Simulation summary

formula, space group, system, method, remark, result, experimental value
RuMnAs, P-62m, -3% biaxial strain in the (0001) plane, GGA-PBE, -, magnetic moment 1.3 μB/atom, "unstrained RuMnAs (Fe2P type, P-62m): saturation moment per atom = 1.3 μB"
NaCl, -, -, r²SCAN, -, formation energy -2.1 eV/atom, "formation enthalpy = -411 kJ/mol (298 K, thermochemical table)"
MoAl2O6, P42/mnm, -, r²SCAN, -, elastic Debye temperature 834.7 K, -
ordered GaTe0.5Se0.5, P-3m1, "+3.6% biaxial strain in the (0001) plane, other dimensions held", PET-OMAD-S+D3(BJ) (machine-learned potential), -, lowest optical phonon at the zone centre (negative if imaginary) 12.91 cm⁻¹, -
Zn2PH, P-6m2, -, WC, -, density of states within about 0.2 eV of the Fermi level 0.077 states/eV per atom, -
NiAl, R-3m, -, GGA-PBE, -, volume 13 Å³/atom, NiAl (Pm-3m): volume = 11.96 Å³/atom (diffraction)
NiAs-type MoN, -, -1% biaxial strain in the (0001) plane, PET-OMAD-S (machine-learned potential), -, "energy relative to the unstrained cell 3.636 meV/atom; mean in-plane stress, positive in tension -6.072 GPa", -
TiIr2PtSi4, Pm, -1% uniaxial strain along [010], r²SCAN, -, theoretical band gap 0.0 eV, -
In, Im-3m, +2% uniaxial strain along [111], BLYP, -, volume 31 Å³/atom, unstrained In (I4/mmm): volume = 25.49 Å³/atom (diffraction)
ordered Ta0.5Nb0.5C, P-6m2, -, PET-OMat-S (machine-learned potential), -, volume 12 Å³/atom, -
ScGaO3, R3c, -, GGA-PBEsol, -, theoretical band gap 3.9 eV, -
SnSi2O6, C2, -, PBEsol+D3, -, volume 13 Å³/atom, -
MnPb2O3F, P4/nmm, -, PBE+U, -, largest spin moment on one atom 3.890 μB, -
ordered Ge0.2Si0.8C, I-4m2, +1.2% uniaxial strain along [110], GGA-PBEsol, doubtful, electron effective mass 0.30 m_e, -
K3Cl2Br, P-3m1, +2% biaxial strain in the (0001) plane, GGA-PBEsol, -, hole mass (harmonic mean over directions) 1.248 m_e, -
HgZn3S4, P-4m2, -, Stillinger-Weber (force field), -, volume 21 Å³/atom, -
TaN, P-6m2, on the lattice of WN, PET-OMAD-S (machine-learned potential), -, elastic constant C44 224.1 GPa, -
SnGe, F-43m, at 4 GPa, GGA-PBEsol, -, lattice constant a 5.979 Å; density 5.945 g/cm³; mean distance to the nearest neighbour 2.589 Å, -
hcp Cu, P63/mmc, -, GGA-PBEsol, without LO-TO splitting, highest zone-center phonon 255 cm-1, -
TiZrPb2O6, P4mm, -, GGA-PBE, -, volume 14 Å³/atom, -
CaMg2Bi2, P-3m1, "-4.5% uniaxial strain along [11-20], other dimensions held", GGA-PBEsol, -, "energy relative to the unstrained cell 15.21 meV/atom; uniaxial stress, positive in tension -3.653 GPa", -
SiO2, C2221, -1% biaxial strain in the (001) plane, GGA-PBEsol, -, volume 13 Å³/atom, unstrained SiO2 (C2221): volume = 15.08 Å³/atom (diffraction)
KO4Cl, I41/a, -, PW91, -, electron effective mass 0.62 m_e, -
ordered Cd0.25Zn0.75S, P3m1, -, LDA, -, formation energy -0.8 eV/atom, -